Relaxed structures from a DFT study of Li on Ti's site in SrTiO3 (Pm-3m)

They can include metastable forms and reference structures, such as a clean host or a free molecule. Learned potentials proposed many of the starting structures, and made any amorphous part.

A periodic cell (LiO78Sr26Ti25, atomic moments summing to 0.9 μB), relaxed in r2SCAN:
130
Lattice="11.72 3.9067 0 0 11.72 -3.9067 3.9067 0 11.72" pbc="T T T"
O 1.913 7.81 -1.957
Ti 1.898 9.634 -1.97
Ti 5.832 9.793 -1.955
Ti 9.756 9.762 -1.953
O 3.857 9.86 -1.956
O 11.734 13.733 -1.958
O 7.803 9.809 -1.935
O 5.844 11.724 -1.942
O 9.847 11.709 -1.949
O 1.919 11.809 -1.863
O 7.867 13.607 -1.945
Ti 9.735 13.676 -1.947
O 1.943 1.973 -0.077
Sr 7.759 7.842 -0.054
Sr 3.847 3.841 0.023
Sr 7.779 3.863 -0.024
O 1.926 5.863 -0.016
O 5.837 5.881 0.014
Sr 3.89 7.792 -0.002
Sr 11.726 7.789 -0.041
O 5.845 9.741 -0.005
O 9.785 9.771 0.018
O 1.947 9.85 -0.019
Sr 7.802 11.725 -0.007
Sr 11.684 11.694 0.008
Sr 3.893 11.762 0.005
O 9.794 13.648 0.017
O 9.966 5.817 0.09
O 0.807 0.85 1.886
O 4.012 2.081 1.947
O 6.051 3.936 1.943
O 2.116 7.852 1.893
O 7.829 9.546 1.941
Ti 5.84 9.747 1.948
O 6.014 11.697 1.934
Ti 5.815 1.968 1.981
Li 2.143 2.189 2.002
O 9.709 3.936 2.001
O 1.694 3.996 1.972
O 3.885 5.681 1.957
Ti 1.872 5.791 1.955
Ti 5.746 5.842 1.96
Ti 9.596 5.866 1.954
O 7.822 6.058 1.954
O 5.686 7.802 1.955
O 10.08 7.763 1.961
Ti 1.952 9.722 1.955
Ti 9.761 9.734 1.959
O 3.916 9.925 1.953
O 11.7 10.009 1.98
O 9.59 11.699 1.984
O 11.716 13.547 1.962
Ti 9.733 13.63 1.98
O 5.89 1.964 3.913
Sr 3.855 3.846 3.916
Sr 7.779 3.857 3.94
O 5.845 5.869 3.901
O 9.956 5.857 3.866
Sr 3.878 7.799 3.911
O 5.879 9.746 3.901
O 9.745 9.729 3.913
O 13.675 9.829 3.923
Sr 3.881 11.711 3.893
Sr 7.792 11.711 3.93
Sr 11.698 11.715 3.93
O 13.678 13.619 3.911
O 9.765 13.673 3.913
O 1.932 1.985 4.007
Sr 11.645 3.803 4.05
Sr 7.776 7.83 3.956
Sr 11.739 7.805 3.965
O 7.828 5.767 5.788
Ti 13.65 5.822 5.797
O 3.902 9.681 5.849
O 5.784 11.698 5.814
Ti 13.633 13.635 5.843
O 11.716 13.73 5.841
O 3.915 1.831 5.897
Ti 5.854 1.928 5.904
O 7.821 2.077 5.852
O 5.756 3.91 5.856
O 9.857 3.9 5.869
O 13.552 3.903 5.94
Ti 5.847 5.833 5.862
Ti 9.777 5.848 5.871
O 3.907 5.96 5.879
O 11.705 5.957 5.949
O 5.947 7.816 5.877
O 9.665 7.801 5.875
O 13.773 7.833 5.893
Ti 5.852 9.745 5.851
O 11.71 9.673 5.863
Ti 13.666 9.738 5.864
O 7.806 9.841 5.876
Ti 9.755 9.761 5.867
O 9.831 11.707 5.854
O 13.581 11.716 5.922
Ti 9.741 13.664 5.879
Sr 15.528 15.508 7.645
O 5.9 1.94 7.779
Sr 3.895 3.868 7.801
Sr 7.811 3.876 7.818
Sr 11.71 3.9 7.829
O 9.737 5.843 7.827
O 5.9 5.879 7.803
Sr 3.864 7.776 7.799
Sr 7.822 7.793 7.802
Sr 11.713 7.811 7.822
O 13.654 9.75 7.836
O 5.849 9.827 7.826
O 9.753 9.776 7.819
Sr 7.805 11.746 7.823
Sr 11.702 11.719 7.836
O 9.814 13.663 7.803
O 13.677 13.69 7.815
O 13.64 5.901 7.878
O 3.902 1.999 9.707
O 5.927 3.902 9.716
O 3.912 5.789 9.739
Ti 13.667 5.859 9.729
O 9.755 7.828 9.75
Ti 5.829 1.902 9.835
O 7.822 1.873 9.772
O 9.704 3.905 9.783
O 13.703 3.899 9.756
Ti 5.856 5.777 9.767
Ti 9.74 5.85 9.787
O 7.802 5.912 9.791
O 13.609 7.809 9.839
O 11.711 5.825 9.858

A periodic cell (LiO36Sr12Ti11, charge -3), relaxed in r2SCAN with forces of up to 0.10 eV/Å left:
60
Lattice="3.9067 7.8133 3.9067 3.9067 3.9067 -7.8133 -3.9067 7.8133 -3.9067" pbc="T T T"
Li 1.947 13.656 -9.761
Sr 0.054 11.768 -7.875
Sr 3.844 15.568 -7.874
Sr 3.967 7.756 -7.751
O 1.96 9.742 -7.807
O 1.94 13.665 -7.732
O -0.02 5.875 -5.856
O 3.823 5.859 -5.857
O 1.939 7.825 -5.854
O 5.863 7.908 -5.854
O 0.014 9.772 -5.887
Ti 1.957 9.766 -5.865
O 3.9 9.796 -5.867
Ti 1.942 13.663 -5.906
O 3.905 13.665 -5.852
Ti 5.858 13.674 -5.86
O 5.852 15.598 -5.864
O 3.895 17.559 -5.858
Ti 1.997 5.866 -5.85
Ti -1.945 9.774 -5.815
O 1.942 11.708 -5.839
O 1.947 15.625 -5.84
Sr 3.969 7.76 -3.965
O -1.943 9.773 -3.99
O 1.93 5.87 -3.893
O 1.979 9.756 -3.921
O 5.86 9.798 -3.897
Sr 3.912 11.723 -3.908
O 1.957 13.666 -3.888
O 5.841 13.677 -3.907
Sr 3.907 15.623 -3.913
Sr -3.849 7.869 -3.849
Sr -0.064 7.863 -3.85
Sr -0.061 11.664 -3.841
O 1.966 3.918 -1.975
Ti -1.963 5.888 -1.962
O -1.956 7.722 -1.959
O 1.968 7.8 -1.961
O 0.083 9.764 -1.958
Ti 1.908 9.757 -1.964
O 3.926 9.752 -1.956
O 1.979 11.719 -1.966
O 0.011 13.698 -1.957
Ti 1.97 13.672 -1.972
O 1.96 15.628 -1.976
O 0.006 5.831 -1.948
Ti 1.948 5.858 -1.949
O 3.893 5.856 -1.925
Ti 5.841 9.765 -1.937
O 5.831 11.721 -1.942
Sr -0.061 7.867 -0.06
O 1.944 5.885 -0.008
Sr 3.904 7.815 0.006
O 1.971 9.763 -0.002
O 5.859 9.776 -0.02
Sr 3.899 11.718 0
O 1.953 13.645 -0.01
O 3.907 9.776 1.94
Ti 1.96 5.834 1.961
O 1.96 7.844 1.955

A periodic cell (LiO78Sr26Ti25, charge -3), relaxed in r2SCAN:
130
Lattice="11.72 3.9067 0 0 11.72 -3.9067 3.9067 0 11.72" pbc="T T T"
O 1.955 7.78 -1.971
O 3.919 9.731 -1.957
O 7.816 9.743 -1.95
Ti 1.944 9.819 -1.955
Ti 5.854 9.764 -1.955
O 1.955 11.631 -1.961
O 5.887 11.699 -1.96
O 11.717 13.64 -1.954
O 7.846 13.655 -1.955
Ti 9.751 13.675 -1.952
Ti 9.772 9.758 -1.943
O 9.767 11.707 -1.942
O 1.96 1.95 -0.089
Sr 3.843 11.783 -0.061
Sr 7.817 3.908 0.012
O 1.946 5.879 -0.008
O 5.843 5.859 -0.004
O 9.734 5.861 -0.002
Sr 3.894 7.809 0.001
Sr 7.821 7.802 0.006
O 1.959 9.748 0.008
O 5.864 9.758 -0.007
O 9.762 9.775 0.007
Sr 7.805 11.731 -0.005
Sr 11.732 11.723 -0.001
O 9.783 13.673 0.005
Sr 0.059 0.065 0.063
Sr 3.842 3.845 0.065
Sr 11.784 7.749 0.062
O 5.88 3.915 1.947
Ti 9.819 5.861 1.946
O 5.859 7.826 1.943
Ti 5.854 9.775 1.944
O 5.864 11.723 1.938
Ti 9.775 13.683 1.947
Li 1.951 1.949 1.955
O 3.995 1.946 1.951
Ti 5.807 1.951 1.961
O 9.746 3.898 1.961
O 1.95 3.995 1.962
Ti 1.961 5.807 1.955
O 3.909 5.893 1.954
Ti 5.875 5.857 1.952
O 7.78 5.878 1.956
O 11.631 5.866 1.956
O 1.952 7.847 1.971
O 9.74 7.834 1.959
Ti 1.955 9.751 1.951
O 3.91 9.784 1.954
O 7.809 9.789 1.951
Ti 9.772 9.769 1.955
O 11.706 9.803 1.957
O 9.759 11.733 1.956
O 11.723 13.688 1.958
Sr 3.846 3.841 3.843
Sr 11.782 3.967 3.842
Sr 11.781 7.751 3.845
O 5.892 1.952 3.909
Sr 7.809 3.905 3.894
O 5.845 5.865 3.903
O 9.732 5.863 3.921
Sr 3.901 7.805 3.896
Sr 7.816 7.81 3.896
O 5.861 9.759 3.894
O 9.762 9.776 3.909
O 13.668 9.795 3.928
Sr 3.905 11.733 3.903
Sr 7.81 11.731 3.91
Sr 11.731 11.717 3.903
O 9.788 13.675 3.903
O 13.682 13.674 3.92
O 1.945 1.956 3.995
O 5.859 3.911 5.842
Ti 13.671 5.851 5.807
O 5.857 7.81 5.836
O 5.862 11.706 5.824
O 3.914 1.96 5.878
Ti 5.858 1.955 5.875
O 7.825 1.964 5.86
O 9.758 3.913 5.865
O 13.672 3.904 5.893
O 3.9 5.866 5.869
Ti 5.849 5.854 5.852
O 7.8 5.862 5.867
Ti 9.763 5.862 5.855
O 11.699 5.866 5.888
O 9.757 7.816 5.864
O 13.67 7.827 5.895
O 3.912 9.761 5.852
Ti 5.862 9.772 5.857
O 7.815 9.763 5.852
Ti 9.766 9.767 5.86
O 11.717 9.77 5.869
Ti 13.67 9.76 5.863
O 9.776 11.717 5.856
O 13.674 11.723 5.885
Ti 9.769 13.671 5.865
O 11.732 13.672 5.854
Ti 13.683 13.679 5.868
O 5.875 1.951 7.78
Sr 3.907 3.893 7.817
Sr 7.802 3.901 7.821
Sr 11.73 3.912 7.806
O 5.85 5.859 7.8
O 9.744 5.858 7.817
O 13.657 5.861 7.847
Sr 3.911 7.821 7.824
Sr 7.802 7.816 7.816
Sr 11.722 7.801 7.81
O 5.865 9.739 7.792
O 9.771 9.757 7.811
O 13.67 9.773 7.827
Sr 11.716 11.723 7.824
O 9.8 13.67 7.8
O 13.688 13.668 7.817
Sr 7.752 11.781 7.875
O 3.898 1.946 9.748
O 7.834 1.947 9.739
O 5.861 3.909 9.733
Ti 5.861 1.961 9.819
O 9.774 3.9 9.761
O 13.673 3.902 9.785
O 7.81 5.845 9.763
Ti 9.757 5.85 9.774
O 11.707 5.849 9.767
Ti 5.857 5.875 9.769
Ti 13.674 5.858 9.752
O 9.773 7.801 9.765
O 13.668 7.81 9.782
O 15.622 9.749 9.767

A periodic cell (LiO36Sr12Ti11, atomic moments summing to 0.9 μB), relaxed in r2SCAN with forces of up to 0.42 eV/Å left:
60
Lattice="3.9067 7.8133 3.9067 3.9067 3.9067 -7.8133 -3.9067 7.8133 -3.9067" pbc="T T T"
Ti 1.929 9.62 -9.786
O 0.035 9.739 -9.775
O 1.337 12.055 -9.776
O 1.992 9.875 -7.86
Sr 3.82 15.552 -7.865
O 2.067 5.86 -7.776
O -1.92 9.803 -7.839
Sr 3.884 11.76 -7.804
Sr -0.055 11.671 -7.662
O 1.995 13.683 -7.704
O 1.991 3.95 -5.859
O 4.278 5.202 -5.867
Ti 1.821 5.861 -5.857
O 2.205 7.772 -5.907
O 5.729 7.879 -5.854
O 0.052 9.679 -5.908
Ti 5.791 9.689 -5.868
Ti 1.968 9.767 -5.872
O 3.905 9.893 -5.86
Ti 5.848 13.594 -5.865
Ti 1.923 13.663 -5.907
O 0.032 5.938 -5.819
Ti -1.994 9.741 -5.803
O 1.926 11.703 -5.801
O -0.004 13.642 -5.778
O 3.95 13.698 -5.783
O 1.954 15.641 -5.822
O -1.882 9.825 -4.003
O 2.086 5.904 -3.945
O -1.963 5.964 -3.88
Sr 3.938 7.812 -3.875
Sr -0.052 7.9 -3.902
O 1.976 9.734 -3.92
O 5.876 9.789 -3.913
Sr -0.038 11.689 -3.883
Sr 3.862 11.692 -3.921
Sr 3.831 15.63 -3.919
O 2.007 13.66 -3.847
O 1.895 3.959 -2.001
Ti 1.937 5.9 -1.951
O -0.038 6.101 -2.018
Ti 1.912 9.756 -1.959
O 3.956 9.819 -1.956
Li -1.735 9.972 -1.959
O -0.013 13.631 -1.982
Ti 1.868 13.657 -1.984
O 1.92 15.618 -1.986
O -1.862 3.928 -1.943
O 2.079 7.829 -1.937
O 0.094 9.694 -1.945
Ti 5.845 9.772 -1.931
O 2 11.737 -1.905
Sr 0.069 3.853 -0.011
O 1.895 5.871 -0.024
Sr 3.908 7.812 -0.023
O 1.967 9.789 0.026
Sr 3.909 11.662 -0.005
O 1.987 7.839 1.935
O 3.914 9.767 1.931
Sr 3.835 7.732 3.768

A periodic cell (LiO36Sr12Ti11, charge +1), relaxed in HSE06 with forces of up to 0.14 eV/Å left:
60
Lattice="3.9067 7.8133 3.9067 3.9067 3.9067 -7.8133 -3.9067 7.8133 -3.9067" pbc="T T T"
Sr 0.003 11.72 -11.692
O 0.018 9.827 -9.752
Ti 1.886 9.675 -9.731
O 1.991 11.744 -9.716
O 0.869 12.66 -9.521
O 2.034 9.679 -7.837
O 2.093 5.858 -7.728
Sr -0.152 11.556 -7.711
O 1.954 14.714 -7.194
O 1.844 11.731 -6.082
O 5.62 7.907 -5.962
O 0.032 9.618 -5.966
O 2.056 15.523 -5.983
O 2.204 7.794 -5.869
Ti 1.923 9.705 -5.877
Ti 5.764 9.671 -5.851
Ti 5.824 13.565 -5.864
O 5.793 15.624 -5.886
Ti 1.759 5.915 -5.827
O 0.017 6.057 -5.789
Ti -2.035 9.718 -5.831
O 3.878 9.974 -5.802
O 3.932 13.517 -5.815
Ti 1.88 13.497 -5.679
O 0.003 13.672 -5.7
O -1.907 9.768 -4.058
O 2.183 5.863 -3.99
O 1.884 9.846 -3.959
O 1.943 17.432 -4.03
Sr 3.77 7.92 -3.893
O 5.918 9.784 -3.929
Sr -0.145 11.652 -3.878
Sr 3.887 11.667 -3.887
O 2.052 13.604 -3.878
Sr 3.867 15.622 -3.943
Sr -0.129 7.912 -3.822
Li -1.786 9.984 -2.16
O -0.017 5.898 -2.096
O -0.003 13.52 -2.05
O 0.002 2.039 -1.993
O 1.955 3.92 -2.043
Ti 1.926 5.879 -1.952
O 1.914 7.827 -2.044
O 3.953 9.69 -2.036
Ti 5.797 9.895 -1.989
O 1.815 15.588 -2.007
Ti 1.869 9.804 -1.941
O 0.084 9.908 -1.869
O 2.123 11.741 -1.909
O 5.768 11.749 -1.942
Ti 1.831 13.677 -1.904
Sr 0.004 3.9 -0.085
O 1.835 5.928 -0.064
Sr 0.001 7.78 -0.027
Sr 3.82 7.833 0.005
O 2.002 9.742 0.007
Sr 3.844 11.688 0.047
Sr 0.113 11.764 -0.038
O 1.885 13.694 -0.027
O 2.093 7.838 1.963

A periodic cell (LiO36Sr12Ti11, net moment 1 μB), relaxed in HSE06 with forces of up to 0.19 eV/Å left:
60
Lattice="3.9067 7.8133 3.9067 3.9067 3.9067 -7.8133 -3.9067 7.8133 -3.9067" pbc="T T T"
Ti 1.88 9.606 -9.803
O 0.019 9.852 -9.779
O 0.903 12.547 -9.82
O 1.968 11.798 -9.721
O -1.926 9.774 -7.847
O 1.984 9.849 -7.848
Sr 3.897 11.754 -7.806
Sr 3.801 15.57 -7.827
O 2.128 5.828 -7.742
Sr -0.118 11.617 -7.678
O 1.997 13.683 -7.688
Ti 1.752 5.897 -5.859
O 2.229 7.791 -5.906
O 0.032 9.611 -5.9
Ti 5.735 9.677 -5.87
Ti 1.934 9.773 -5.882
O 3.881 10.018 -5.882
Ti 5.828 13.588 -5.867
Ti 1.896 13.666 -5.923
O 1.896 3.976 -5.823
O 0.007 6.075 -5.82
O 5.561 7.912 -5.837
Ti -2.04 9.729 -5.784
O 1.795 11.71 -5.791
O 2.048 15.649 -5.842
O 5.769 15.623 -5.812
O 3.934 13.569 -5.744
O 2.138 5.92 -3.978
O -1.929 9.847 -4.016
Sr 7.665 11.568 -4.038
O -1.99 5.894 -3.882
Sr -0.053 7.912 -3.882
O 1.992 9.733 -3.925
O 5.828 9.821 -3.918
Sr -0.081 11.702 -3.933
Sr 3.833 11.689 -3.918
Sr 3.791 15.639 -3.934
Sr 3.889 7.853 -3.842
O 1.958 13.695 -3.832
O -0.012 2.078 -2.009
O 1.996 3.963 -2.02
O -0.023 5.894 -2.047
Ti 1.926 5.886 -1.953
Ti 1.88 9.795 -1.961
O 0.112 9.953 -1.983
O -0.031 13.51 -1.957
Ti 1.828 13.648 -1.995
O 3.889 5.967 -1.878
O 1.884 7.842 -1.942
O 3.949 9.706 -1.929
Ti 5.811 9.778 -1.92
Li -1.749 10.047 -1.928
O 2.144 11.759 -1.939
O 1.784 15.623 -1.95
Sr 0.003 3.905 -0.056
O 1.894 5.859 -0.033
Sr 3.87 7.825 -0.039
O 1.921 9.811 0.029
Sr 3.884 11.671 0.003
O 2.081 7.852 1.903

A periodic cell (LiO36Sr12Ti11, charge -1), relaxed in HSE06 with forces of up to 0.31 eV/Å left:
60
Lattice="3.9067 7.8133 3.9067 3.9067 3.9067 -7.8133 -3.9067 7.8133 -3.9067" pbc="T T T"
Ti 1.88 9.677 -9.793
O 0.689 12.623 -9.796
O 1.878 7.835 -9.686
O 0.006 9.836 -9.725
Sr 3.833 11.762 -7.859
O 2.036 9.828 -7.822
Sr 3.809 15.585 -7.827
O 2.067 5.819 -7.741
Sr -0.031 11.652 -7.744
O 2.003 13.677 -7.659
O 2.286 7.788 -5.915
O 0.054 9.587 -5.947
Ti 1.945 9.75 -5.875
Ti 5.757 9.693 -5.872
Ti 5.839 13.603 -5.873
Ti 1.916 13.667 -5.902
O 2.057 15.646 -5.851
Ti 1.781 5.891 -5.837
O 0.028 6.109 -5.754
O 5.61 7.919 -5.811
Ti -2.007 9.758 -5.806
O 3.899 10.02 -5.841
O 1.807 11.71 -5.771
O 3.953 13.565 -5.779
O -1.835 9.927 -4.051
O 2.18 5.939 -3.963
Sr 3.908 7.836 -3.857
O 1.956 9.701 -3.922
O 5.888 9.842 -3.911
Sr -0.05 11.713 -3.93
Sr 3.869 11.701 -3.925
Sr 3.83 15.642 -3.948
Sr -0.133 7.945 -3.831
O 2.036 13.732 -3.833
O 2.008 3.976 -2.065
O -0.028 5.92 -2.087
O 0.005 2.1 -1.951
Ti 1.937 5.891 -1.962
O -2.018 7.878 -2.029
O 3.942 9.658 -1.973
Ti 1.891 9.797 -1.969
Li -1.815 9.938 -1.957
O 2.171 11.751 -2.001
O -0.014 13.515 -2.023
Ti 1.843 13.655 -1.986
O 1.883 7.841 -1.911
Ti 5.806 9.779 -1.922
O 0.113 9.943 -1.939
O 5.709 11.774 -1.893
O 1.799 15.629 -1.902
O 3.898 5.977 -1.837
Sr 0.019 3.895 -0.046
O 1.858 5.842 -0.034
Sr 3.886 7.84 -0.02
O 1.983 9.848 0.028
O 5.849 9.753 -0.028
Sr 3.871 11.698 0.018
O 1.866 13.59 -0.005
O 2.111 7.86 1.895
Sr 3.844 7.711 3.83

A periodic cell (LiO36Sr12Ti11, charge -3), relaxed in HSE06 with forces of up to 0.14 eV/Å left:
60
Lattice="3.9067 7.8133 3.9067 3.9067 3.9067 -7.8133 -3.9067 7.8133 -3.9067" pbc="T T T"
Sr 0.05 11.755 -11.666
O -0.013 9.911 -9.744
Sr 0.06 11.745 -7.861
Sr 0.01 7.815 -7.819
O 1.967 9.896 -7.801
O 1.931 13.515 -7.708
O 2.109 7.83 -6
O 2.118 15.626 -6
O 3.798 5.705 -5.864
O 0.007 9.597 -5.901
Ti 1.976 9.773 -5.862
O 3.891 9.982 -5.868
O 3.903 13.492 -5.865
Ti 1.966 13.657 -5.92
Ti 2.013 5.858 -5.841
O -0.035 6.052 -5.831
Ti 5.879 9.734 -5.828
Ti -1.928 9.792 -5.8
O 5.699 7.945 -5.717
O 1.763 11.707 -5.68
O 5.681 15.585 -5.731
O -1.926 9.929 -4.014
Sr -0.007 3.913 -3.89
O 1.931 6.026 -3.896
Sr 3.945 7.765 -3.92
Sr -0.02 7.868 -3.881
O 1.972 9.603 -3.927
O 5.893 9.964 -3.909
Sr -0.034 11.703 -3.852
Sr 3.931 11.72 -3.913
O 5.823 13.534 -3.906
O 1.969 13.827 -3.878
O 1.927 17.427 -3.941
O 2.139 3.916 -2.144
O -1.795 7.687 -2.102
O 2.145 11.721 -2.109
O 0.009 5.648 -1.951
Ti -1.944 5.896 -1.973
O 3.941 9.579 -1.996
Li -1.948 9.768 -1.951
Ti 1.908 9.783 -1.957
O 0.116 9.925 -1.954
O 0.006 13.531 -1.979
Ti 1.992 13.695 -1.976
O -0.002 2.134 -1.946
Ti 1.963 5.864 -1.938
O 3.892 6.028 -1.921
Ti 5.84 9.761 -1.923
O 1.8 7.795 -1.822
O 5.667 11.723 -1.804
O 1.785 15.629 -1.819
O 1.94 5.728 -0.021
Sr 3.916 7.818 0.005
Sr -0.035 7.855 -0.048
O 1.998 9.909 -0.009
Sr -0.024 11.687 -0.039
O 1.922 13.485 -0.009
Sr 0.056 3.874 0.053
O 2.12 7.858 1.805
Ti 1.973 9.768 1.962

A periodic cell (LiO36Sr12Ti11, charge -2, net moment 1 μB), relaxed in HSE06 with forces of up to 0.16 eV/Å left:
60
Lattice="3.9067 7.8133 3.9067 3.9067 3.9067 -7.8133 -3.9067 7.8133 -3.9067" pbc="T T T"
O 0.015 9.855 -9.77
Sr 3.913 3.923 -7.797
O 1.965 9.852 -7.786
Sr 0.054 11.703 -7.83
O 1.943 13.537 -7.704
O 2.212 7.805 -5.964
O 2.085 15.642 -5.981
O 0.036 9.571 -5.873
Ti 1.96 9.786 -5.862
O 3.898 10.015 -5.869
O 3.901 13.52 -5.859
Ti 1.943 13.632 -5.922
O 3.784 5.551 -5.836
Ti 1.858 5.943 -5.847
O 0.002 6.032 -5.847
Ti 5.815 9.719 -5.84
Ti -1.952 9.772 -5.798
O 5.734 15.589 -5.756
O 1.971 3.993 -5.727
O 5.642 7.926 -5.738
O 1.768 11.702 -5.689
O -1.948 9.898 -4.011
Sr 3.9 15.638 -3.951
Sr -0.006 3.898 -3.893
O 1.908 6.052 -3.888
Sr 3.919 7.788 -3.884
Sr -0.061 7.883 -3.851
O 2.007 9.616 -3.921
O 5.884 9.939 -3.906
Sr -0.072 11.695 -3.869
Sr 3.916 11.722 -3.928
O 5.823 13.595 -3.905
O 1.973 13.816 -3.875
O 1.981 17.475 -3.946
O 2.142 3.921 -2.11
O -1.783 7.684 -2.056
O 2.13 11.744 -2.098
O 0.014 2.116 -1.979
Ti -1.947 5.899 -1.989
Ti 1.957 5.862 -1.951
O 3.982 9.727 -1.964
Ti 1.903 9.788 -1.959
O 0.115 9.924 -1.972
O 0.004 13.522 -1.963
Ti 1.902 13.672 -1.988
O 0.03 5.671 -1.938
O 3.901 6.015 -1.923
Li -1.893 9.736 -1.943
Ti 5.874 9.71 -1.936
O 1.869 7.826 -1.823
O 1.801 15.622 -1.849
Sr -0.022 7.848 -0.053
Sr 0.033 3.895 -0.019
O 1.949 5.759 -0.009
Sr 3.896 7.829 0.008
O 1.98 9.904 -0.009
Sr -0.03 11.676 -0.035
O 1.962 13.521 -0.017
O 2.125 7.861 1.844
Ti 1.955 9.769 1.955

A periodic cell (LiO36Sr12Ti11, charge +1), relaxed in DD-RSH-CAM with forces of up to 0.12 eV/Å left:
60
Lattice="3.9067 7.8133 3.9067 3.9067 3.9067 -7.8133 -3.9067 7.8133 -3.9067" pbc="T T T"
Sr 0.012 11.729 -11.692
O 0.017 9.816 -9.761
Ti 1.888 9.667 -9.736
O 0.927 12.626 -9.522
O 2.016 9.676 -7.84
O 2.093 5.866 -7.728
Sr -0.152 11.567 -7.707
O 1.947 14.735 -7.148
O 1.868 11.731 -6.068
O 5.653 7.927 -5.961
O 0.035 9.639 -5.962
O 2.17 7.79 -5.868
Ti 1.921 9.708 -5.881
Ti 5.821 13.575 -5.864
O 2.032 15.53 -5.945
O 5.798 15.619 -5.888
Ti 1.744 5.913 -5.834
O 0.006 6.029 -5.803
Ti -2.034 9.72 -5.842
Ti 5.769 9.687 -5.848
O 3.877 9.943 -5.817
O 3.928 13.538 -5.804
Ti 1.879 13.497 -5.666
O -0.001 13.652 -5.716
O -1.909 9.774 -4.079
O 2.163 5.865 -3.996
O 1.899 9.842 -3.963
O 1.948 17.456 -4.029
Sr 3.763 7.929 -3.895
O 5.903 9.788 -3.922
Sr -0.152 11.656 -3.867
Sr 3.886 11.66 -3.901
O 2.03 13.597 -3.871
Sr 3.86 15.632 -3.938
Sr -0.13 7.914 -3.816
Li -1.774 9.986 -2.185
O -0.016 5.883 -2.079
O -0.002 2.022 -1.999
O 1.946 3.922 -2.042
Ti 1.923 5.876 -1.952
O 1.931 7.825 -2.033
O 3.952 9.716 -2.032
Ti 5.798 9.904 -1.985
O -0.005 13.55 -2.032
O 1.832 15.59 -2.013
O -1.885 7.8 -1.917
Ti 1.875 9.802 -1.944
O 0.102 9.89 -1.89
O 2.102 11.74 -1.912
O 5.784 11.753 -1.95
Ti 1.831 13.677 -1.901
Sr 0.007 3.904 -0.08
O 1.848 5.926 -0.064
Sr 0.105 11.757 -0.056
Sr 0.007 7.768 -0.034
Sr 3.816 7.834 0.006
O 1.992 9.74 0.008
O 1.888 13.682 -0.026
Sr 3.837 11.681 0.051
O 2.07 7.847 1.959

A periodic cell (LiO36Sr12Ti11, net moment 1 μB), relaxed in DD-RSH-CAM with forces of up to 0.11 eV/Å left:
60
Lattice="3.9067 7.8133 3.9067 3.9067 3.9067 -7.8133 -3.9067 7.8133 -3.9067" pbc="T T T"
Ti 1.883 9.597 -9.803
O 0.017 9.837 -9.773
O 0.956 12.524 -9.812
O -1.93 9.784 -7.851
O 1.978 9.83 -7.846
Sr 3.892 11.76 -7.801
Sr 3.796 15.565 -7.834
O 2.118 5.838 -7.742
Sr -0.125 11.618 -7.676
O 1.993 13.692 -7.666
Ti 1.745 5.895 -5.858
O 2.205 7.789 -5.9
O 0.03 9.631 -5.906
Ti 5.739 9.693 -5.87
Ti 1.93 9.774 -5.884
O 3.876 9.991 -5.883
Ti 5.826 13.595 -5.869
Ti 1.895 13.665 -5.909
O 1.907 3.977 -5.83
O -0.001 6.051 -5.826
O 5.594 7.929 -5.841
Ti -2.041 9.728 -5.796
O 1.812 11.709 -5.803
O 5.784 15.617 -5.823
O 2.027 15.652 -5.836
O 3.933 13.586 -5.746
O 2.122 5.916 -3.976
O -1.925 9.852 -4.04
Sr 7.664 11.574 -4.035
O -1.994 5.889 -3.881
Sr -0.052 7.921 -3.885
O 1.989 9.739 -3.928
O 5.829 9.82 -3.915
Sr -0.076 11.701 -3.931
Sr 3.821 11.687 -3.926
Sr 3.782 15.641 -3.933
Sr 3.883 7.858 -3.843
O 1.951 13.693 -3.831
O -0.017 2.066 -2.001
O 1.986 3.964 -2.019
O -0.026 5.891 -2.037
Ti 1.922 5.887 -1.952
Ti 1.889 9.796 -1.963
O 0.125 9.937 -1.983
O -0.035 13.539 -1.952
Ti 1.826 13.651 -1.989
O 1.803 15.626 -1.954
O 3.884 5.955 -1.887
O 1.898 7.841 -1.944
O -1.909 7.864 -1.914
O 3.947 9.721 -1.933
Ti 5.81 9.778 -1.924
Li -1.732 10.055 -1.93
O 2.121 11.761 -1.937
Sr 0.006 3.912 -0.05
O 1.895 5.873 -0.032
Sr 3.872 7.824 -0.03
O 1.929 9.8 0.028
Sr 3.885 11.666 0.003
O 2.056 7.856 1.918

A periodic cell (LiO36Sr12Ti11, charge -1), relaxed in DD-RSH-CAM with forces of up to 0.15 eV/Å left:
60
Lattice="3.9067 7.8133 3.9067 3.9067 3.9067 -7.8133 -3.9067 7.8133 -3.9067" pbc="T T T"
Ti 1.88 9.669 -9.797
O 0.75 12.587 -9.788
O 1.891 7.829 -9.696
O 0.009 9.822 -9.738
Sr 3.824 11.771 -7.864
O 2.023 9.814 -7.825
Sr 3.795 15.569 -7.844
O 2.07 5.831 -7.726
Sr -0.032 11.664 -7.74
O 2.018 13.687 -7.635
O 2.249 7.784 -5.906
O 0.056 9.608 -5.94
Ti 5.757 9.707 -5.871
Ti 1.945 9.757 -5.881
O 3.9 10.002 -5.85
Ti 5.839 13.614 -5.866
Ti 1.912 13.671 -5.885
Ti 1.747 5.894 -5.836
O 0.009 6.088 -5.772
O 5.631 7.937 -5.822
Ti -2.014 9.759 -5.819
O 1.825 11.711 -5.779
O 3.953 13.592 -5.761
O 2.037 15.655 -5.844
O -1.844 9.915 -4.071
O 2.156 5.931 -3.97
Sr 3.908 7.836 -3.865
O 1.968 9.712 -3.927
O 5.88 9.836 -3.91
Sr -0.064 11.706 -3.917
Sr 3.855 11.691 -3.933
Sr 3.818 15.648 -3.95
Sr -0.137 7.952 -3.83
O 2.013 13.724 -3.825
O 1.997 3.98 -2.056
O -0.024 5.914 -2.071
O 0.003 2.082 -1.964
Ti 1.938 5.89 -1.961
O -1.977 7.844 -2.015
O 3.953 9.683 -1.965
Ti 1.903 9.79 -1.971
Li -1.796 9.938 -1.96
O 2.143 11.751 -1.993
O -0.013 13.54 -2.005
Ti 1.841 13.657 -1.978
O 1.907 7.839 -1.924
Ti 5.814 9.786 -1.926
O 0.138 9.924 -1.947
O 5.729 11.784 -1.903
O 1.81 15.633 -1.911
O 3.895 5.968 -1.849
Sr 0.014 3.898 -0.042
O 1.872 5.853 -0.038
Sr 3.878 7.832 -0.02
O 1.977 9.832 0.031
O 5.861 9.767 -0.039
Sr 3.866 11.687 0.018
O 1.878 13.602 -0.003
O 2.09 7.874 1.912
Sr 3.838 7.72 3.837
